First-principles data

Calculations on cubic KPbTa2O6 (space group #225) ([110] axis strained uniaxially by -1%) with DFT-r2SCAN yield an atomic volume of 13.0 Å3/atom.

With DFT (LDA), we obtain for hexagonal Ti4PbSn (space group #187) an atomic volume of 17.5 Å3/atom.

With SevenNet-l3i5 (machine-learned potential), we obtain for SrHfTeO6 (space group P312) an atomic volume of 15.2 Å3/atom.

Calculations on Ru4PtCu3Al8 (space group Amm2) with DFT-PBEsol yield an atomic volume of 13.2 Å3/atom.

With Vashishta (force field), we obtain for orthorhombic SiO2 (space group #40) (pressurized to 12 GPa) an atomic volume of 11.1 Å3/atom. As measured, SiO2 (P3221) at ambient pressure has a volume of 12.56 Å³/atom (diffraction).

Calculations on hexagonal NiWAs2 (space group #194) with DFT-r2SCAN yield an atomic volume of 15.2 Å3/atom.

With DFT-PBEsol, we obtain for cubic Rb3TcH6 (space group #225) an atomic volume of 17.0 Å3/atom.

Calculations on monoclinic Ti4CoAl3 (space group #8) with PET-OMat-S (machine-learned potential) yield an atomic volume of 15.6 Å3/atom.

Calculations on monoclinic CoCuO3 (space group #12) with DFT-PBEsol yield an atomic volume of 9.5 Å3/atom.

With r²SCAN+rVV10, we obtain for trigonal Hg4Zn4S7Se (space group #156) an atomic volume of 22.8 Å3/atom.

With DFT-r2SCAN, we obtain for trigonal LaCu2As2 (space group #164) an atomic volume of 20.2 Å3/atom.

Calculations on orthorhombic La4RhAg3 (space group #25) with BEEF-vdW yield an atomic volume of 28.5 Å3/atom.

With MS-B86bl, we obtain for monoclinic SnCdSSe (space group #10) an atomic volume of 24.2 Å3/atom.

With SevenNet-0 (machine-learned potential), we obtain for tetragonal AsTaO4 (space group #115) an atomic volume of 11.4 Å3/atom.

Calculations on PbMoF6 (space group P312) (-1.5% uniaxial strain along [0001]) with DFT-r2SCAN yield an atomic volume of 17.1 Å3/atom.

With DFT-r2SCAN, we obtain for hexagonal NbAuGa (space group #187) an atomic volume of 16.7 Å3/atom.